Crystal; Space group; Case; Method; Remark; Result; experimental value
CuAu-ordered GaSb₀.₅As₀.₅; P-4m2, tetragonal; -; r2SCAN+rVV10; -; "mean linear thermal expansion at 300 K 6.5 ppm/K; mean linear thermal expansion from 300 to 1000 K 7.0 ppm/K; fully quasi harmonic thermal expansion at 300 K 6.7 ppm/K; mean Gruneisen parameter at 300 K 0.80; thermal pressure at 300 K 1.2 MPa/K; zero point swelling 0.35 % of volume"; -
GeMg₆O₈; Fm-3m, cubic; -; r2SCAN; -; "rms displacement along one axis at 0 K (Mg) 0.048 Å; rms displacement along one axis at 0 K (Ge) 0.032 Å; rms displacement along one axis at 0 K (O) 0.050 Å"; -
InO₆Sr₂Ta; Fm-3m, cubic; holes; r2SCAN + SOC; -; "Seebeck coefficient at 900 K (doping 1e+18 per cm³) 864 μV/K; Seebeck coefficient at 900 K (doping 1e+19 per cm³) 666 μV/K; Seebeck coefficient at 900 K (doping 1e+20 per cm³) 468 μV/K; Seebeck coefficient at 900 K (doping 1e+21 per cm³) 271 μV/K"; -
Hg4TeS3; Pmn21; electrons; r2SCAN + SOC; The undoped crystal's own electrons and holes change the coefficient by 10 μV/K or more up to 10¹⁸ per cm³ at 300 K, up to 10¹⁹ at 600 K and up to 10¹⁹ at 900 K, and the second set's often at heavier doping and lower temperature too. Those values hang on the gap, and on giving electrons and holes the same relaxation time. r2SCAN usually makes a gap too narrow; "Seebeck coefficient at 600 K (doping 1e+18 per cm³) -74 μV/K; Seebeck coefficient at 600 K (doping 1e+19 per cm³) -80 μV/K"; -
ordered ZnGe₀.₅Si₀.₅N₂; I-42m, tetragonal; -; r2SCAN; -; "mean phonon frequency (Zn) 198 cm-1; mean phonon frequency (Ge) 275 cm-1; mean phonon frequency (Si) 512 cm-1; mean phonon frequency (N) 617 cm-1"; -
Al₂BaSi₂; Cmcm, orthorhombic; mobile electrons; r2SCAN + SOC; The undoped crystal's own electrons and holes change the coefficient by 10 μV/K or more up to 10²¹ per cm³ at 300 K, up to 10²¹ at 600 K and up to 10²¹ at 900 K, and the second set's often at heavier doping and lower temperature too. Those values hang on the overlap, and on giving electrons and holes the same relaxation time. r2SCAN can close a real gap; "Seebeck coefficient at 600 K (doping 1e+18 per cm³) -5 μV/K; Seebeck coefficient at 600 K (doping 1e+19 per cm³) -5 μV/K; Seebeck coefficient at 600 K (doping 1e+20 per cm³) -6 μV/K; Seebeck coefficient at 600 K (doping 1e+21 per cm³) -6 μV/K"; -
KSbSn; P6₃mc, hexagonal; -; r2SCAN+rVV10 and r2SCAN; -; "largest shear thickness coupling k2 0.7 %; largest clamped film e31f 0.19 C/m²; largest harvesting figure 0.46 GPa"; -
F₇V₂; C2/c, monoclinic; -; r2SCAN+U and HSE06; -; "strongest infrared line 477 cm-1; strongest infrared line's intensity 1164 km/mol; total infrared intensity 4128 km/mol; highest polar longitudinal frequency 834 cm-1"; -
Mo₃Se₄Te₂; P3m1, trigonal; -; r2SCAN+rVV10; without LO-TO splitting; highest zone-center phonon 347 cm⁻¹; -
half-Heusler PdSbSc; -; -; r2SCAN; -; "rms displacement along one axis at 298 K (Sc) 0.078 Å; rms displacement along one axis at 298 K (Pd) 0.080 Å; rms displacement along one axis at 298 K (Sb) 0.073 Å"; -
Al₃Ca₃N₅; P-1, triclinic; -; r2SCAN; -; volume 13 Å³ per atom; -
As₂GeO₇; P-1, triclinic; temperature: 300 K; r2SCAN; -; "median free path (heat carriers) 37 nm; median speed (heat carriers) 3.1 km/s; median lifetime (heat carriers) 12 ps"; -
bismuth dioxide (BiO₂); C2/c, monoclinic; -; r2SCAN; -; "rms displacement along one axis at 0 K (Bi) 0.030 Å; rms displacement along one axis at 0 K (O) 0.060 Å"; -
Ba₂O₆TeZn; Fm-3m, cubic; -; r2SCAN; -; mean linear thermal expansion (1000 K) 14.8 ppm/K; -
CuO₇P₂Pd; C2/c, monoclinic; -; r2SCAN; -; "energy above hull 0.0 meV/atom; cohesive energy 4.88 eV/atom; density 4.26 g/cm³"; -
Li2O; Pnma; -; r2SCAN; -; "electronic permittivity 2.87; ionic permittivity 10.2; refractive index 1.69; birefringence 0.012; reflectance below the gap 0.066; electronic polarisability 2.08 Å³ per formula unit"; Li2O (Fm-3m): electronic permittivity 2.68 (infrared reflectivity), refractive index 1.644 (at 589 nm, handbook value)
CaMg₆NiO₈; P4/mmm, tetragonal; -; r2SCAN+U; -; "mean phonon frequency (Ca) 329 cm-1; mean phonon frequency (Mg) 322 cm-1; mean phonon frequency (Ni) 206 cm-1; mean phonon frequency (O) 419 cm-1"; -
corundum-type Mg4Ta2O9; P-3c1; at 600 K; r2SCAN; -; "lattice thermal conductivity 3.9 W/(m K); isotopically pure lattice thermal conductivity 3.9 W/(m K); lattice thermal conductivity in 100 nm grains 3.0 W/(m K); lattice thermal diffusivity 1.1 mm²/s; isochoric heat capacity 3.53 MJ/(m³ K); heat capacity weighted anharmonic linewidth percent of frequency 3.9"; -
C₂FKO₆Pb₂; P6₃/mmc, hexagonal; -; r2SCAN and r2SCAN+rVV10; -; static dielectric constant 30; -
AlMnO₃; P-1, triclinic; temperature: 600 K; r2SCAN+U; -; "median free path (heat carriers) 19 nm; median speed (heat carriers) 4.7 km/s; median lifetime (heat carriers) 3.5 ps"; -
AsSbSnZn; R3m, rhombohedral; mobile electrons; HSE06 + SOC; -; "Seebeck coefficient at 300 K (doping 1e+18 per cm³) -393 μV/K; Seebeck coefficient at 300 K (doping 1e+19 per cm³) -205 μV/K; Seebeck coefficient at 300 K (doping 1e+20 per cm³) -67 μV/K"; -
ordered WSe₀.₅S₁.₅; Pm, monoclinic; -; r2SCAN; -; "rms displacement along one axis (S, 0 K) 4.3 pm; rms displacement along one axis (S, 300 K) 7.3 pm; rms displacement along one axis (Se, 0 K) 3.6 pm; rms displacement along one axis (Se, 300 K) 7.2 pm; rms displacement along one axis (W, 0 K) 2.7 pm; rms displacement along one axis (W, 300 K) 6.3 pm"; -
MgZnNiTi3O9; P3; -; r2SCAN+U; -; "highest phonon frequency 771 cm-1; mean phonon frequency 382 cm-1; Debye temperature of the mean phonon frequency 733 K; widest phonon gap 0 cm-1; zero point energy 71.0 meV/atom; isochoric specific heat at 298 K 0.640 J/(g K)"; -
orthorhombic cesium alanate; -; mobile electrons; HSE06 + SOC; -; "Seebeck coefficient at 900 K (doping 1e+18 per cm³) -761 μV/K; Seebeck coefficient at 900 K (doping 1e+19 per cm³) -563 μV/K; Seebeck coefficient at 900 K (doping 1e+20 per cm³) -364 μV/K; Seebeck coefficient at 900 K (doping 1e+21 per cm³) -167 μV/K"; -